compound & symmetry & theory & volume [Å³ per atom] & measured \\
\hline
monoclinic Mg$_8$Nb$_7$O$_{24}$(HCO$_3$) & Pm, monoclinic & r²SCANh & 13.0 & - \\
hexagonal LiPb$_3$SiSe$_4$Cl$_3$ & P6$_3$, hexagonal & DFT-HSE06 & 27.6 & - \\
orthorhombic Pb$_3$Ru$_3$O$_{10}$ (lead ruthenium oxide) & Imm2, orthorhombic & DFT-r2SCAN & 12.9 & - \\
rhombohedral ordered GeTe$_{0.75}$Se$_{0.25}$ & R3m, rhombohedral & r²SCAN+rVV10 & 26.4 & - \\
orthorhombic Ra$_2$PO$_2$N$_2$H & P2$_1$2$_1$2$_1$, orthorhombic & r²SCAN+D4 & 15.4 & - \\
ThCo & I41/amd & r²SCAN+rVV10 & 20.1 & ThCo (Cmcm): volume 21.16 Å³/atom (diffraction) \\
triclinic Li$_{18}$ScHf$_3$Zr$_5$N$_{17}$ & P1, triclinic & DFT-r2SCAN & 10.3 & - \\
cubic ordered SrSe$_{0.75}$S$_{0.25}$ & Pm$\bar{3}$m, cubic & r²SCAN+rVV10 & 29.6 & - \\
ZnSeO4 & I-4 & DFT-r2SCAN & 16.7 & - \\
trigonal Cu$_{29}$Be$_3$Ge$_4$ (copper beryllium germanide) & P31m, trigonal & DFT-r2SCAN & 11.6 & - \\
hexagonal HfNbGe (hafnium niobium germanide) & P6$_3$/mmc, hexagonal & DFT-r2SCAN & 17.8 & - \\
tetragonal Na$_2$Nb$_2$As$_2$O & I4/mmm, tetragonal & DFT-PBEsol & 18.7 & - \\